Calculated properties

We ran PBE on RuGeO4 (Cmmm) and found that its density is 6.351 g/cm³, its mean distance to the nearest neighbour is 1.941 Å, its lattice constant a is 6.375 Å, its lattice constant b is 6.429 Å, its lattice constant c is 3.033 Å and its mean distance from the Ru site to its 6 nearest neighbours is 1.980 Å.
We ran PBEsol on Ta3Nb4C7 (C2/m) and found that its mean distance from the C site to its 6 nearest neighbours is 2.223 Å.
We ran PET-OMAD-S (machine-learned potential) on CaCuP (P6_3/mmc) (-3% uniaxial strain along [0001]) and found that its energy relative to the unstrained cell is 4.373 meV/atom and its uniaxial stress, positive in tension is -2.632 GPa.
We ran PET-MAD-S 1.6 (machine-learned potential) on Li4Cl3Br (P4/mmm) and found that its formation energy is -1.7 eV/atom.
When Pb2CoN2 (I4/mmm) is calculated with PBEsol (remark: not the ground state), the formation energy is 0.6 eV/atom.
When ordered Hf0.5Zr0.5O2 (P-4m2) is calculated with LAK, the calculated smallest direct gap is 5.028 eV.
When NbIr3 (Pm-3m) is calculated with r2SCAN (remark: doubtful: it includes the strain energy of another functional's geometry), the formation energy is -0.7 eV/atom.
When PbZnS2 (P-4m2) is calculated with r2SCAN, the hole mass (harmonic mean over directions) is 0.608 m_e.
When Nb3Mo3PtAl (Pmm2) (-3% uniaxial strain along [100]) is calculated with PBE, the density of states within about 0.2 eV of the Fermi level is 1.119 states/eV per atom.
When TaW (Cmmm) (-4.5% uniaxial strain along [010], other dimensions held) is calculated with PBEsol (remark: without LO-TO splitting), the highest zone-center phonon frequency is 216 cm-1.
When CaPbTi2O6 (P4/mmm) is calculated with PBEsol (remark: doubtful), the mean electron effective mass is 0.59 m_e.
We ran r2SCAN on WGeSn (C2/m) and found that its density of states within about 0.2 eV of the Fermi level is 0.254 states/eV per atom.
We ran optB88-vdW on ordered Mg0.5Zn0.5O (Pmc2_1) and found that its calculated band gap is 2.1 eV. When Mg0.5Zn0.5O (alloy) is measured, the band gap is 4.5 eV (film).
We ran r2SCAN on Ta3WS7Se (P3m1) and found that its calculated band gap is 0.0 eV.
We ran r2SCAN on ordered Na0.8Li0.2H (I4/mmm) and found that its formation energy is -0.3 eV/atom.
We ran LDA on CuCrNI (R3m) (at 2 GPa) (remark: not the ground state) and found that its volume is 16 Å³/atom.
When Rb3Au3Sb2 (R-3m) is calculated with HSE06@PBE, the calculated band gap is 1.7 eV.
When Ta2WMoC4 (Amm2) is calculated with r2SCAN, the lattice constant a is 2.972 Å, the lattice constant b is 5.703 Å, the lattice constant c is 10.31 Å, the density is 13.10 g/cm³, the mean distance to the nearest neighbour is 2.198 Å and the shortest distance from C to its first shell of neighbours is 2.184 Å.
When CaCuO2 (P4/mmm) is calculated with LDA, the formation energy is -2.1 eV/atom.
We ran r2SCAN on ZrMoC2 (P4/mmm) and found that its density of states within about 0.2 eV of the Fermi level is 0.411 states/eV per atom and its mean Fermi velocity is 6.508 10⁵ m/s.
We ran r2SCAN on fluorite-type Al2Cu (Fm-3m) and found that its elastic constant C44 is 70.80 GPa, its Poisson's ratio (Hill average) is 0.251, its longitudinal speed of sound in a polycrystal is 6.801 km/s, its transverse speed of sound in a polycrystal is 3.922 km/s and its elastic Debye temperature is 517.8 K. As measured, Al2Cu (I4/mcm) has a Poisson's ratio of 0.34 and a Debye temperature of 402 K (single crystal, from elastic constants, pulse-echo-overlap elastic constants at 4.2 K).
We ran MACE-MPA-0+D3(BJ) (machine-learned potential) on K4PtNiH4 (P4/mmm) and found that its formation energy is -0.2 eV/atom.
When cubic boron phosphide (+0.75% biaxial strain in the (001) plane) is calculated with PBE, the density is 2.915 g/cm³, the mean distance to the nearest neighbour is 1.977 Å, the shortest distance from B to its first shell of neighbours is 1.977 Å, the longest distance from B to its first shell of neighbours is 1.977 Å and the strain normal to the (001) plane is -0.323 %. In experiments on unstrained BP (sphalerite, F-43m), the density is 2.97 g/cm³ (theoretical (X-ray) density).
When Mn6SnGe (P4/mmm) (+1% uniaxial strain along [100]) is calculated with SevenNet-l3i5 (machine-learned potential) (remark: not the ground state), the volume is 14 Å³/atom.